Compound & Symmetry & System & Functional & Remark & Result & measured \\
\hline
Ni2InSb & Fm-3m & at 2 GPa & GGA-PBEsol & - & lattice parameter a 6.270 Å; density 9.538 g/cm3; mean nearest-neighbour distance 2.715 Å; shortest In nearest-neighbour distance 2.715 Å; maximum distance from In to its first-shell neighbors 2.715 Å; ΔV/V$_0$ -1.540 % & - \\
SrSbSe$_2$F & P4/nmm, No. 129 & under biaxial strain of +2.4% in the (001) plane & PBE+D3(BJ) & - & lattice parameter a 4.174 Å; unit-cell edge length c 13.95 Å; density 5.278 g/cm3; mean nearest-neighbour distance 2.618 Å; shortest Sb nearest-neighbour distance 2.544 Å; maximum distance from Sb to its first-shell neighbors 2.544 Å & unstrained SrSbSe2F (P4/nmm): a = 4.193, c = 14.214 Å (powder diffraction) \\
AlB$_3$P$_4$ & P$\bar{4}$3m, No. 215 & uniaxial strain ∥ [111]: +1.5% & LDA & - & lattice parameter a 4.769 Å; density 2.808 g/cm3; mean nearest-neighbour distance 2.038 Å; shortest Al nearest-neighbour distance 2.218 Å; maximum distance from Al to its first-shell neighbors 2.229 Å; average lateral strain -0.238 % & - \\
W$_3$Ge$_2$Si$_4$ & Cm, No. 8 & - & r²SCAN & - & lattice parameter a 8.567 Å; b-axis lattice constant 3.250 Å; unit-cell edge length c 9.761 Å; density 10.69 g/cm3; mean nearest-neighbour distance 2.604 Å; conventional unit cell angle β 112.3 degrees & - \\
L10 PdNi & - & - & GGA-PBEsol & - & lattice parameter a 2.660 Å; unit-cell edge length c 3.559 Å; density 10.88 g/cm3; mean nearest-neighbour distance 2.590 Å & - \\
manganese iron nickel phosphide (Mn$_2$FeNiP$_2$) & Pmc2$_1$, No. 26 & - & GGA-PBE & - & lattice parameter a 3.456 Å; b-axis lattice constant 6.728 Å; unit-cell edge length c 5.888 Å & - \\
CsH$_2$SbO$_4$ & P2$_1$, No. 4 & under biaxial strain of -0.75% in the (001) plane & GGA-PBE & - & lattice parameter a 5.124 Å; b-axis lattice constant 6.970 Å; unit-cell edge length c 8.518 Å; density 3.613 g/cm3; mean nearest-neighbour distance 1.523 Å; shortest Sb nearest-neighbour distance 1.881 Å & - \\
WMoSe$_2$S$_2$ & P$\bar{6}$m2, No. 187 & - & PBE+D3(BJ) & - & lattice parameter a 3.213 Å; unit-cell edge length c 12.40 Å; density 7.514 g/cm3; mean nearest-neighbour distance 2.469 Å & - \\
hafnium oxide (HfO$_2$) & P4$_2$/nmc, No. 137 & - & GGA-PBE & - & lattice parameter a 3.589 Å; unit-cell edge length c 5.228 Å; density 10.38 g/cm3; mean nearest-neighbour distance 2.064 Å; shortest O nearest-neighbour distance 2.064 Å; maximum distance from O to its first-shell neighbors 2.064 Å & HfO2 (phase not stated): density 10.01 g/cm³ \\
beryllium cadmium mercury telluride (BeCd$_2$HgTe$_4$) & Pmm2, No. 25 & - & GGA-PBEsol & - & lattice parameter a 4.413 Å; b-axis lattice constant 8.836 Å; unit-cell edge length c 6.325 Å; density 6.362 g/cm3; mean nearest-neighbour distance 2.628 Å & - \\
SnGe$_3$Si$_2$N$_8$ & Pm, No. 6 & - & GGA-PBE & - & lattice parameter a 8.041 Å; b-axis lattice constant 3.097 Å; unit-cell edge length c 8.139 Å; density 4.752 g/cm3; mean nearest-neighbour distance 1.811 Å; conventional unit cell angle β 119.5 degrees & - \\
eulytine (Bi$_4$Si$_3$O$_{12}$) & - & - & GGA-PBEsol & - & lattice parameter a 10.29 Å; density 6.774 g/cm3; mean nearest-neighbour distance 1.762 Å & a = 10.27 Å (eulytite), density 6.6 g/cm³ (eulytite, 298 K, specific gravity) \\
Nb2WMoS8 & Cm & -2.4% biaxial strain in the (100) plane & PBE+D3(BJ) & - & lattice parameter a 11.95 Å; b-axis lattice constant 3.154 Å; unit-cell edge length c 10.95 Å; density 5.875 g/cm3; mean nearest-neighbour distance 2.404 Å; shortest Mo nearest-neighbour distance 2.397 Å & - \\
Ge2As2Te5 & P-3m1 & +0.5% uniaxial strain along [11-20] & rev-vdW-DF2 & - & lattice parameter a 4.156 Å; unit-cell edge length c 16.60 Å; density 6.223 g/cm3; mean nearest-neighbour distance 2.915 Å; shortest Ge nearest-neighbour distance 2.954 Å; maximum distance from Ge to its first-shell neighbors 2.987 Å & unstrained Ge2As2Te5 (trigonal, P-3m1): a = 4.084, c = 17.01 Å, density 6.3 g/cm³ (X-ray density) \\
intermetallic ThDy & Pm$\bar{3}$m, No. 221 & - & GGA-PBEsol & not the ground state & lattice parameter a 3.898 Å; density 11.06 g/cm3; mean nearest-neighbour distance 3.376 Å & - \\
LN-type ZnTiO$_3$ & - & - & GGA-PBE & - & lattice parameter a 5.140 Å; unit-cell edge length c 13.94 Å; density 5.035 g/cm3; mean nearest-neighbour distance 1.903 Å; shortest Ti nearest-neighbour distance 1.868 Å; maximum distance from Ti to its first-shell neighbors 1.868 Å & a = 5.095, c = 13.718 Å (powder X-ray diffraction); ZnTiO3 (R-3): density 5.16 g/cm³ \\
alpha-MnTe & P63/mmc & - & GGA-PBE & not the ground state & lattice parameter a 4.223 Å; unit-cell edge length c 5.912 Å; density 6.639 g/cm3; mean nearest-neighbour distance 2.851 Å & a = 4.15, c = 6.71 Å (hexagonal), density 6.2 g/cm³ (hexagonal) \\
ordered Ge$_{0.5}$Si$_{0.5}$O$_2$ & Cmmm, No. 65 & uniaxial strain ∥ [010]: +3% & GGA-PBE & - & lattice parameter a 6.152 Å; b-axis lattice constant 6.388 Å; unit-cell edge length c 2.779 Å; density 5.009 g/cm3; mean nearest-neighbour distance 1.829 Å; shortest Si nearest-neighbour distance 1.812 Å & - \\
Ta$_2$Nb$_2$CN$_3$ & I4/mmm, No. 139 & P = 7.5 GPa & r²SCAN & - & lattice parameter a 4.390 Å; unit-cell edge length c 8.802 Å; density 11.78 g/cm3; mean nearest-neighbour distance 2.178 Å; shortest Ta nearest-neighbour distance 2.195 Å; maximum distance from Ta to its first-shell neighbors 2.201 Å & - \\
GdPt2AgZn2 & Imm2 & -2.4% biaxial strain in the (001) plane & GGA-PBE & - & lattice parameter a 5.135 Å; b-axis lattice constant 5.432 Å; unit-cell edge length c 7.404 Å; density 12.64 g/cm3; mean nearest-neighbour distance 2.717 Å; shortest Zn nearest-neighbour distance 2.548 Å & - \\
ordered PbS$_{0.8}$Se$_{0.2}$ & Immm, No. 71 & - & GGA-PBE & - & lattice parameter a 4.275 Å; b-axis lattice constant 6.055 Å; unit-cell edge length c 21.39 Å; density 7.459 g/cm3; mean nearest-neighbour distance 3.002 Å & - \\
chromium niobium germanide (Cr$_4$Nb$_2$Ge$_5$) & Ibam, No. 72 & - & GGA-PBE & - & lattice parameter a 7.744 Å; b-axis lattice constant 16.28 Å; unit-cell edge length c 5.038 Å & - \\
PbGe$_2$SnTe$_5$ & P3m1, No. 156 & P = 1 GPa & rev-vdW-DF2 & - & lattice parameter a 4.237 Å; density 6.970 g/cm3; mean nearest-neighbour distance 2.946 Å; shortest Te nearest-neighbour distance 2.869 Å; maximum distance from Te to its first-shell neighbors 3.120 Å; ΔV/V$_0$ -2.662 % & - \\
intermetallic Ru$_2$Ni$_3$Sn$_2$ & Pnma, No. 62 & - & GGA-PBE & - & lattice parameter a 8.508 Å; b-axis lattice constant 4.183 Å; unit-cell edge length c 12.01 Å & - \\